* orthorhombic Y₂S₂Te in Immm, orthorhombic: GGA-PBEsol atomic volume 29 Å3/atom
* monoclinic SnTiO₃ in P2₁/m, monoclinic: SCAN (remark: doubtful: it includes the strain energy of another functional's geometry) ΔEf -2.6 eV atom⁻¹
* monoclinic Cs₂RbBr₃F₆ in C2/m, monoclinic: HSE average electron effective mass 0.97 m0
* trigonal BaAlAs₂O₈ in P3̄m1, trigonal: LDA ΔEf -2.2 eV atom⁻¹
* Na2BaSiTe4 in I-42m: r²SCAN atomic volume 35 Å3/atom
* LiAuP2 in Cm: GGA-PBEsol ΔEf -0.3 eV atom⁻¹
* cubic Lu₃GaN in Pm3̄m, cubic: SCAN near-Fermi-level density of states (DOS, window half-width ≈ 0.2 eV) 0.343 states/eV per atom
* Zn2Sc6O in Fm-3m: HSE bulk elastic modulus 79 GPa
* cubic MgAuIn in F4̄3m, cubic: MS2 near-Fermi-level density of states (DOS, window half-width ≈ 0.2 eV) 0.385 states/eV per atom, average vF 11.01 10⁵ m/s
* PbTiO3 in Pm-3m, on the lattice of PbWO3: HSE lowest zone-center optical phonon frequency (negative if imaginary) -258.9 cm-1
* tetragonal CaHfP in P4/nmm, tetragonal: WC theoretical E_gap 0.0 eV
* rhombohedral potassium niobate, +0.5% (101̄0) biaxial strain: RS-DDH theoretical lowest direct bandgap 4.831 eV
* cubic CrCo₃ in Pm3̄m, cubic: r2SCAN-L ΔEf 0.1 eV atom⁻¹
* tetragonal SrSc₂In₃ in P4/mmm, tetragonal, constrained to the CaSc₂In₃ lattice: HSE theoretical E_gap 0.0 eV
* cubic vacancy-ordered double perovskite rubidium hexaiodotellurate, constrained to the Cs₂TeI₆ lattice: GGA-PBEsol (remark: without LO-TO splitting) ω_max(Γ) 162 cm-1
* tetragonal Al₂AsSb in I4̄2d, tetragonal, +1.2% (001) biaxial strain: rSCAN theoretical lowest direct bandgap 1.413 eV
* rhombohedral Sr₃Ca₃SnS₈ in R3̄m, rhombohedral: SevenNet-0 (machine-learned potential) ΔEf -1.8 eV atom⁻¹
* orthorhombic AgCNS in Pnnm, orthorhombic, (001)-plane biaxial strain: +1.5%, cell clamped out of plane: GGA-PBEsol (remark: without LO-TO splitting) ω_max(Γ) 2148 cm-1 [experiment: unstrained AgCNS (C2/c): highest zone-centre phonon = 2150 cm⁻¹ (powder, Raman)]
* Ta3V in P2/m: r²SCAN mass density 14.52 g/cm^3, nearest-neighbor distance averaged over all atoms 2.770 Å, lattice parameter a 2.830 Å, lattice parameter b 4.545 Å, c-axis length 5.360 Å, conventional unit-cell parameter β 100.0 °
* cubic SrYIr₄ in F4̄3m, cubic: PET-MAD-S 1.6 (machine-learned potential) ΔEf -0.6 eV atom⁻¹
* hcp iridium in P6₃/mmc, hexagonal, (112̄0)-plane biaxial strain: +3.6%, cell clamped out of plane: MEAM (force field) lowest zone-center optical phonon frequency (negative if imaginary) 127.0 cm-1
* orthorhombic Sc₄Zn₃CdSn₄ in Imm2, orthorhombic: vdW-DF-C09 (remark: doubtful: it includes the strain energy of another functional's geometry) energy of mixing ΔE_mix (reference states: ScZnSn and ScCdSn, both in space group P63/mmc) 7.395 meV per atom
* monoclinic Ba₃SrGe₂Se₈ in Pm, monoclinic: LDA (remark: doubtful: it includes the strain energy of another functional's geometry) energy of mixing ΔE_mix (reference states: Ba₂GeSe₄ and Sr₂GeSe₄, both in space group P21/m) -1.999 meV per atom
* SrTa2O6 in P4/mmm: G0W0+BSE refractive index n at 589 nm with electron-hole interaction 2.316